HSE06 run on wurtzite aluminum nitride (space group P6_3mc, #186) finished: lattice thermal conductivity along the a axis at 300 K from the Boltzmann transport equation with HSE06 = 351.14 W/mK, phononic thermal conductivity κ_ph parallel to the crystallographic b axis at 300 K from the BTE at the HSE06 level = 351.14 W/mK, lattice thermal conductivity along the c axis at 300 K (BTE, HSE06) = 314.64 W/mK, phonon mean-free-path at a normalised accumulated thermal conductivity of 0.5 at 300 K (Peierls–Boltzmann equation, HSE06) = 275.2 nm, orientation-averaged phonon thermal conductivity at 300 K excluding phonon-isotope scattering (BTE with the HSE06 hybrid functional) = 339.30 W/mK, 4ph share of the total scattering rate of heat-carrying phonons at 300 K (HSE06 phonon BTE) = 2.1 %; vs experiment: thermal conductivity 180 W/(m K) (ceramic, sintered), thermal conductivity 285 W/(m K) (295 K)
HSE06 run on Sr2Bi2O5 (space group P21/m) finished: lattice thermal conductivity along the a axis at 300 K from the Boltzmann transport equation with HSE06 = 1.48 W/mK, phononic thermal conductivity κ_ph parallel to the crystallographic b axis at 300 K from the BTE at the HSE06 level = 3.00 W/mK, lattice thermal conductivity along the c axis at 300 K (BTE, HSE06) = 2.99 W/mK, phonon mean-free-path at a normalised accumulated thermal conductivity of 0.5 at 300 K (Peierls–Boltzmann equation, HSE06) = 34.5 nm, orientation-averaged phonon thermal conductivity at 300 K excluding phonon-isotope scattering (BTE with the HSE06 hybrid functional) = 2.46 W/mK, 4ph share of the total scattering rate of heat-carrying phonons at 300 K (HSE06 phonon BTE) = 7.4 %